r²SCAN gives NbTc$_{2}$Ge (Fm-3m) a volume of 14.9 Å³ per atom.
r²SCAN gives NaNb$_{3}$O$_{8}$ (sodium triniobate) (P2$_{1}$/m) (treated as non-magnetic) a volume of 15.5 Å³ per atom. In experiments on NaNb3O8 (Pmmn), the volume is 14.05 Å³/atom (diffraction).